DFT results

| Compound | Symmetry | observed | Theory | Equilibrium volume V_0 within the random phase approximation (RPA) [A^3/atom] |
|---|---|---|---|---|
| trigonal Al2Mg2Se5 | P-3m1 | - | the RPA on the volume (on PBEsol's orbitals) | 23.37 |
| rhombohedral LaGaO3 | R-3c | volume = 11.91 Å³/atom (diffraction) | the RPA on the volume (on PBEsol's orbitals) | 11.81 |
| tetragonal Zn2Cs3F7 | I4/mmm | - | the RPA on the volume (on PBEsol's orbitals) | 17.45 |
| monoclinic SnCs2S3 | C2/m | - | the RPA on the volume (on PBEsol's orbitals) | 35.85 |
| β-ThNa2F6 | - | - | the RPA on the volume (on PBEsol's orbitals) | 13.16 |
| tetragonal InKAt4 | I-42m | - | the RPA on the volume (on PBEsol's orbitals) | 49.77 |
| orthorhombic SnFr2As2 | Ibam | - | the RPA on the volume (on PBEsol's orbitals) | 40.82 |
| tetragonal TiLaLiO4 | P4/nmm | volume = 12.28 Å³/atom (diffraction) | the RPA on the volume (on PBEsol's orbitals) | 12.24 |
| hexagonal CdHgSrF6 | P-62c | - | the RPA on the volume (on PBEsol's orbitals) | 12.87 |
| monoclinic SrBaAt4 | Pm | - | the RPA on the volume (on PBEsol's orbitals) | 47.55 |
| monoclinic SnCs4Te2Se | Cm | - | the RPA on the volume (on PBEsol's orbitals) | 49.34 |
| Zn2VN3 | Cmc21 | - | the RPA on the volume (on PBEsol's orbitals) | 11.75 |
| RbNa3O2 | P4/nmm | - | the RPA on the volume (on PBEsol's orbitals) | 15.99 |
| Na2SnTeO6 | P-31c | Na2SnTeO6 (P21/c): volume = 11.35 Å³/atom (diffraction) | the RPA on the volume (on PBEsol's orbitals) | 13.27 |
| PbFCl-type YOCl | - | volume = 16.75 Å³/atom (diffraction) | the RPA on the volume (on PBE's orbitals) | 16.54 |
| FrIBr | I4/mmm | - | the RPA on the volume (on PBEsol's orbitals) | 50.32 |
| Na6Si2O7 | P1 | - | the RPA on the volume (on PBEsol's orbitals) | 12.87 |
| rhombohedral Li3OF | R-3m | - | the RPA on the volume (on PBEsol's orbitals) | 8.74 |
| monoclinic Mg3CaGeN4 | Cm | - | the RPA on the volume (on PBEsol's orbitals) | 12.86 |
| sulvanite NbCu3S4 | - | volume = 20.80 Å³/atom (294 K, diffraction) | the RPA on the volume (on PBEsol's orbitals) | 20.64 |
| wurtzite GaAs | - | GaAs (F-43m): volume = 22.59 Å³/atom (diffraction) | the RPA on the volume (on PBEsol's orbitals) | 22.84 |
| behoite (BeO2H2) | - | volume = 7.36 Å³/atom (5 K, diffraction) | the RPA on the volume (on PBEsol's orbitals) | 7.44 |
| Na4OBr2 | I4/mmm | volume = 21.77 Å³/atom (diffraction) | the RPA on the volume (on PBEsol's orbitals) | 21.18 |
| orthorhombic Cu2SiS3 | Cmc2_1 | - | the RPA on the volume (on PBEsol's orbitals) | 17.65 |